HfCuGeSi (P4/nmm) by HSEsol -> calculated energy band gap 0.00 eV
NiS (R3̄m) by r2SCAN+rVV10 (remark: without LO-TO splitting) -> maximum zone-center phonon frequency (no LO-TO splitting) 343 cm^-1; vs experiment: NiS (R3m): highest zone-centre phonon = 370 cm⁻¹ (Raman)
ZrInAl2 (I-4m2) by SCAN -> enthalpy of formation -0.45 eV per atom
K₃Cu₃As₂ (R3̄m) by PET-OMAD-S (machine-learned potential) (remark: without LO-TO splitting) -> maximum zone-center phonon frequency (no LO-TO splitting) 291 cm^-1
cubic BaSi₂, +2.4% biaxial strain in the (001) plane, other dimensions held by PBEsol+D3(BJ)-ATM+SOC (remark: without LO-TO splitting) -> maximum zone-center phonon frequency (no LO-TO splitting) 365 cm^-1; vs experiment: BaSi2 (orthorhombic, Pnma): highest zone-centre phonon = 486 cm⁻¹ (film, Raman microscopy)
In2Ga2PSb3 (P3m1) by PBEsol (remark: without LO-TO splitting) -> maximum zone-center phonon frequency (no LO-TO splitting) 303 cm^-1
GaPOS3 (P1) by r2SCAN+D3(BJ) (remark: doubtful: it includes the strain energy of another functional's geometry) -> enthalpy of formation -0.97 eV per atom
Mn₆InGaC₂ (Fm3̄m), +2% uniaxial strain along [001] by HISS -> magnetization M 2.41 μB/atom
SiGe₅P₆ (Cm) by HSE06+D3(BJ) -> electronic density of states near the Fermi level (within about 0.4 eV) 0.027 states/eV per atom
BeZn₃Se₃Te (R3m) by r2SCAN -> volume 22.8 Å3/atom
Zn₄STe₃ (C2/m) by PET-OMat-S (machine-learned potential) -> lowest ω_opt(Γ) (< 0 if imaginary) -70.21 cm^-1
CsBe4P3 (P4/mmm), +1% uniaxial strain along [100] by r2SCAN (remark: without LO-TO splitting) -> maximum zone-center phonon frequency (no LO-TO splitting) 612 cm^-1
KTaAs₂ (I4̄2d) by PBEsol (remark: doubtful) -> relative permittivity ε_r (electronic contribution, averaged over directions) 14.13, polarization-averaged long-wavelength refractive index 3.759
GePb₅C₂ (Pmm2) by PBEsol -> enthalpy of formation 0.92 eV per atom
RhPt₅ (P4/mmm) by optB88-vdW -> electronic density of states near the Fermi level (within about 0.4 eV) 1.617 states/eV per atom
TiPdNiSn (F4̄3m) by PBEsol -> enthalpy of formation -0.53 eV per atom
Ba₂Li (I4/mcm), on the lattice of Ba2Zn by PBEsol -> electronic density of states near the Fermi level (within about 0.2 eV) 1.457 states/eV per atom, ħω_p (directional average) 2.585 eV, ω_p (basal plane) 2.428 eV, Drude plasma energy ħω_p along the c axis 2.873 eV, orientationally averaged ρλ figure of merit 19.02 10⁻¹⁶ Ω m², (ρλ)_ab 21.45 10⁻¹⁶ Ω m²
CsZnCuSe₂ (Cmme) by HSE06 -> calculated energy band gap 3.01 eV
L21 ScPt₂In by r2SCAN -> calculated density 13.01 g/cm3, average nearest-neighbor distance 2.835 Å, unit-cell parameter a 6.548 Å, avg. NN distance at the Pt site (8 neighbors) 2.835 Å
SrCaPtAl (R3m) by HSE06 -> electronic density of states near the Fermi level (within about 0.2 eV) 0.596 states/eV per atom, average v_F 5.531 10⁵ m/s
ZnGeSe3 (R-3) by MACE-MPA-0 (machine-learned potential) -> enthalpy of formation -0.26 eV per atom
FeB2 (Pmmn) by PBEsol -> volume 7.5 Å3/atom; vs experiment: FeB2 (P6/mmm): volume = 8.12 Å³/atom (diffraction)
TiZn6Rh (Fm-3m) by PET-OMat-S (machine-learned potential) (remark: without LO-TO splitting) -> maximum zone-center phonon frequency (no LO-TO splitting) 275 cm^-1
SnTe2 (I4/mmm) by r2SCAN+rVV10 -> volume 31.5 Å3/atom